DFT results

Ba3AgBi4O12 (Im-3m) | r²SCAN | density ρ 8.01 g/cm^3 | energy above the convex hull of competing phases 51 meV atom⁻¹ | crystal binding energy relative to isolated atoms 4.24 eV per atom | Fermi-level density of states 0.10 per eV per atom
MoGe2 (molybdenum digermanide) (P6222) | r²SCAN | cell volume per atom 15.0 Å^3/atom; vs experiment: MoGe2 (Pnma): volume 15.65 Å³/atom (diffraction)
Pb4AsP3 (P-1) | r2SCAN+rVV10 | κph,a (300 K, r2SCAN BTE) 1.49 W/(m·K) | BTE-calculated b-direction phonon thermal conductivity κph at 300 K in r2SCAN 1.58 W/(m·K) | c-axis κ_lat at 300 K from first-principles Boltzmann transport (r²SCAN) 0.79 W/(m·K) | thermal-conductivity-weighted median phonon mean free path at 300 K from r2SCAN BTE calculations 74.4 nm | isotopically pure average lattice thermal conductivity at 300 K (r2SCAN, BTE) 1.30 W/(m·K) | four-phonon contribution to the total scattering rate of heat-carrying phonons at 300 K (BTE, r2SCAN) 11.1 %
Cu2CdP8 (P-1) | r2SCAN+rVV10 | cell volume per atom 18.3 Å^3/atom
SrBi3 (Pm-3m) | r2SCAN+rVV10 | bulk modulus K 48 GPa
rutile TiO2 (P42/mnm) | HSE06+D3 | theoretical direct gap Eg^dir 3.47 eV | density ρ 4.38 g/cm^3 | energy above the convex hull of competing phases 6 meV atom⁻¹; vs experiment: smallest direct gap 3.2 eV (rutile), density 4.24 g/cm³ (rutile, specific gravity)
Cs2Ge11 (Ama2), ISPIN = 1 | r²SCAN | cell volume per atom 24.8 Å^3/atom
Rb2Cu2TiS4 (P42/mcm) | harmonic phonons in HSE06 (as a correction to r2SCAN's) | average vibrational frequency calculated with the HSE06 hybrid functional 179 cm⁻¹ | zero-point vibrational energy calculated with HSE06 33.4 meV atom⁻¹ | minimum phonon frequency over cell-doubling q-points from HSE06 (negative values denote imaginary frequencies) 21 cm⁻¹ | phonon ω_max (HSE06) 464 cm⁻¹ | 1D u_rms (Cu, 0 K, HSE06) 0.0533 angstrom | HSE06-calculated mean force constant of the copper sublattice 60 N/m
Mg2Cu2SnGe (112) (P-4m2) | r2SCAN+rVV10 | surface formation energy 1.16 J/m2
YAl3N4 (Cm) | r2SCAN+rVV10 | cell volume per atom 12.2 Å^3/atom
LiCrGe2O6 (R-3) | r2SCAN+U | formation energy per atom -2.05 eV per atom
thoreaulite (SnTa2O6), temperature: 300 | r²SCAN | max. principal κL (300 K, BTE, r2SCAN) 4.25 W/(m·K) | isotopically pure average lattice thermal conductivity at 300 K (r2SCAN, BTE) 3.21 W/(m·K) | four-phonon contribution to the total scattering rate of heat-carrying phonons at 300 K (BTE, r2SCAN) 17.1 % | thermal-conductivity-weighted median phonon mean free path at 300 K from r2SCAN BTE calculations 13.0 nm | κph,a (300 K, r2SCAN BTE) 2.76 W/(m·K) | BTE-calculated b-direction phonon thermal conductivity κph at 300 K in r2SCAN 2.79 W/(m·K)
Zn2HfSe4 (I-4) | r2SCAN+rVV10 | net spin moment 0.00 μ_B/atom
CsBa2GaTe4 (Pnma) | r2SCAN+rVV10 | bulk modulus K 25 GPa
GaGeSe (R-3m) | HSE06 with spin-orbit coupling where it matters, at 300 K | density of states effective mass for electrons mde with the HSE06 hybrid functional 0.12 m_e
YbMg6V2O9 (P-3m1), temperature: 300 | Boltzmann equation in PET-OMat, on a structure that the potential relaxed and DFT didn't | average κL at 300 K (MLIP, BTE) 10.94 W/(m·K) | mean lattice contribution to the thermal conductivity at 300 K with all elements monoisotopic (Boltzmann equation, machine-learnt potential) 11.47 W/(m·K) | avg. phonon linewidth/frequency (300 K, BTE, ML potential) 1.14 % | MLIP-BTE fraction of phonon thermal conductivity arising from intermode tunneling at 300 K 5.77 % | 4-phonon scattering normalised by total scattering for heat-transporting modes at 300 K (phonon Boltzmann equation, MLFF) 7.7 % | κ-weighted median phonon MFP (MLIP, BTE, 300 K) 11.7 nm